Simulation summary

1. SnGeSeTe [No. 8]: PBEsol lattice parameter along the a axis 13.95 angstrom, unit-cell parameter b 4.179 angstrom, lattice parameter c 7.307 angstrom, ρ$_{calc}$ 6.311 g cm⁻³, mean nearest-neighbor separation 2.828 angstrom, angle between the a and c axes of the conventional cell 100.5 degrees
2. Co$_2$Cu [No. 140], at 9 GPa: PBE lattice parameter along the a axis 5.506 angstrom, lattice parameter c 4.486 angstrom, ρ$_{calc}$ 8.862 g cm⁻³, mean nearest-neighbor separation 2.222 angstrom, shortest Co–neighbor distance in the first coordination shell 2.211 angstrom, maximum distance from Co to its first-shell neighbors 2.399 angstrom
3. CaPb$_2$Zr$_3$O$_9$ [No. 38], +1% uniaxial strain along [010]: PBEsol lattice parameter along the a axis 12.27 angstrom, unit-cell parameter b 5.876 angstrom, lattice parameter c 5.973 angstrom, ρ$_{calc}$ 6.725 g cm⁻³, mean nearest-neighbor separation 2.083 angstrom, shortest Pb–neighbor distance in the first coordination shell 2.330 angstrom
4. In$_2$Ga$_2$As$_3$Sb [No. 160], -0.75% uniaxial strain along [0001]: PBEsol lattice parameter along the a axis 4.234 angstrom, lattice parameter c 41.43 angstrom, ρ$_{calc}$ 5.542 g cm⁻³, mean nearest-neighbor separation 2.537 angstrom, shortest As–neighbor distance in the first coordination shell 2.452 angstrom, maximum distance from As to its first-shell neighbors 2.606 angstrom
5. Hf5CuSn3 [P63/mcm], +2% biaxial strain in the (0001) plane: PBEsol lattice parameter along the a axis 8.655 angstrom, lattice parameter c 5.693 angstrom, ρ$_{calc}$ 11.80 g cm⁻³, mean nearest-neighbor separation 2.808 angstrom, shortest Sn–neighbor distance in the first coordination shell 2.961 angstrom, maximum distance from Sn to its first-shell neighbors 3.641 angstrom [observed: unstrained Hf5CuSn3 (P63/mcm): a = 8.51 Å (X-ray powder diffraction)]
6. ordered Si$_{0.5}$Ge$_{0.5}$ [No. 44], +1.6% uniaxial strain along [100]: PBEsol lattice parameter along the a axis 3.985 angstrom, unit-cell parameter b 3.922 angstrom, lattice parameter c 27.46 angstrom, ρ$_{calc}$ 3.897 g cm⁻³, mean nearest-neighbor separation 2.396 angstrom, shortest Ge–neighbor distance in the first coordination shell 2.396 angstrom
7. Ge$_5$Si$_7$ [No. 156]: PBE lattice parameter along the a axis 3.952 angstrom, lattice parameter c 19.36 angstrom, ρ$_{calc}$ 3.550 g cm⁻³, mean nearest-neighbor separation 2.403 angstrom
8. SmMnCu$_4$Ga [No. 62]: PBE lattice parameter along the a axis 8.222 angstrom, unit-cell parameter b 5.101 angstrom, lattice parameter c 10.39 angstrom